- rock-salt rubidium hydride: DFT (PBEsol) atomic volume 26.0 Å³ per atom [observed: volume 27.50 Å³/atom (diffraction)]
- Ca3PdAl3Ge2 [P-62m]: MACE-MPA-0 (machine-learned potential) atomic volume 20.8 Å³ per atom
- FeMn2Ti3 [P4/mmm], biaxially strained by +1.5% in the (001) plane: r2SCAN meta-GGA (remark: doubtful) atomic volume 13.9 Å³ per atom
- Ca8N4Se [F-43m]: r2SCAN+D3(BJ)-ATM atomic volume 22.7 Å³ per atom